First-principles data

Compound, Symmetry, Case, experiment, Theory, Result
hexagonal Cr₄GaTlC₂, P6̄m2, -, -, PBEsol, calculated band gap 0.00 eV
trigonal ZnAl₂SiO₆, P3̄m1, under 1.5 GPa, -, PBE+D3(BJ), volume 10.1 Å³/atom
rhombohedral Pb₂NbTiO₆, R3m, -, -, SevenNet-l3i5 (machine-learned potential), elastic constant C44 49.16 GPa; Poisson's ratio (Hill average) 0.302; longitudinal speed of sound in a polycrystal 4.841 km/s; transverse speed of sound in a polycrystal 2.580 km/s; elastic Debye temperature 362.4 K
tetragonal SrZrO₂Se, P4/mmm, -, -, SCAN, energy of formation -2.84 eV/atom
orthorhombic AgCuAu₂Sn₂, Immm, "biaxial ε_∥ = -1%, (010) plane", -, PET-OMAD-S (machine-learned potential), volume 18.6 Å³/atom
ZrTiSn₂S₈, -, freestanding sheet, -, optB88-vdW, electron affinity 6.74 eV
alpha-WO₃, P4/nmm, -, volume 13.83 Å³/atom (diffraction), PBE, volume 14.1 Å³/atom
YGaN2, P3m1, -, -, HSE06, calculated smallest direct gap 2.338 eV
orthorhombic SrRuO₃, Imma, [010]–[100] shear strain: +1.5%, -, PET-OMat-S (machine-learned potential), energy relative to the unstrained cell 0.104 meV/atom; shear stress 0.196 GPa
lonsdaleite Ge, -, "biaxial ε_∥ = +1.2%, (0001) plane", -, PBEsol, strain normal to the (0001) plane -0.410 %
trigonal SnGe₂Se₃, P3̄m1, "biaxial ε_∥ = +3%, (0001) plane", -, AM05, volume 23.9 Å³/atom
YSc2InN4, I4/mmm, -, -, PET-MAD-S 1.6+D3(BJ) (machine-learned potential), volume 12.4 Å³/atom